Simulation summary

| Formula | Space group | System | Functional | Result | measured |
|---|---|---|---|---|---|
| Al2 Nb1 O8 V1 | Pmma | +1.2% biaxial strain in the (001) plane | HSE06 | lattice constant a 5.874 Å; lattice constant b 5.861 Å; lattice constant c 8.026 Å; density 3.916 g/cm³; mean distance to the nearest neighbour 1.746 Å; shortest distance from O to its first shell of neighbours 1.705 Å | - |
| Hg3 Mg3 Se4 Te2 | P3m1 | at 3 GPa | r²SCAN | lattice constant a 4.324 Å; lattice constant c 21.00 Å; density 6.083 g/cm³; mean distance to the nearest neighbour 2.599 Å; shortest distance from Mg to its first shell of neighbours 2.523 Å; longest distance from Mg to its first shell of neighbours 2.743 Å | - |
| C4H11NO2Te | Pmn21 | - | r2SCAN+D3(BJ) | lattice constant a 8.088 Å; lattice constant b 6.920 Å; lattice constant c 6.114 Å; density 2.259 g/cm³; mean distance to the nearest neighbour 1.217 Å | - |
| NbMoSiC3 | P3m1 | P3m1 order with 43% unlike pairs | r²SCAN | lattice constant a 3.220 Å; lattice constant c 16.65 Å; density 5.619 g/cm³; mean distance to the nearest neighbour 1.964 Å | - |
| Al3 In2 N7 Sc2 | Cm | -0.8% uniaxial strain along [010] | r²SCAN | lattice constant a 9.793 Å; lattice constant b 4.403 Å; lattice constant c 6.918 Å; density 5.614 g/cm³; mean distance to the nearest neighbour 2.075 Å; shortest distance from Sc to its first shell of neighbours 2.152 Å | - |
| Ba1 Mg2 O7 Si2 | C2/c | +1.5% biaxial strain in the (001) plane | r²SCAN | lattice constant a 7.353 Å; lattice constant b 12.88 Å; lattice constant c 13.59 Å; density 3.655 g/cm³; mean distance to the nearest neighbour 1.771 Å; shortest distance from Mg to its first shell of neighbours 1.956 Å | Ba1 Mg2 O7 Si2 (C2/c): a = 7.246, b = 12.714, c = 13.748 Å (on the paper's own axes) |
| β-MnO2 | P42/mnm | -0.75% biaxial strain in the (001) plane | HSE06 | lattice constant a 4.336 Å; lattice constant c 2.869 Å; density 5.351 g/cm³; mean distance to the nearest neighbour 1.865 Å; shortest distance from Mn to its first shell of neighbours 1.865 Å; longest distance from Mn to its first shell of neighbours 1.875 Å | unstrained MnO2 (beta-MnO2 (pyrolusite, rutile type), tetragonal, P42/mnm): a = 4.4, c = 2.874 Å (powder XRD); unstrained MnO2 (pyrolusite, P42/mnm): density 5.026 g/cm³ (specific gravity) |
| Pd2SeS3 | P21 | -1.6% biaxial strain in the (001) plane | r2SCAN+rVV10 | lattice constant a 5.556 Å; lattice constant b 5.457 Å; lattice constant c 7.810 Å; density 5.442 g/cm³; mean distance to the nearest neighbour 2.213 Å; shortest distance from Se to its first shell of neighbours 2.235 Å | - |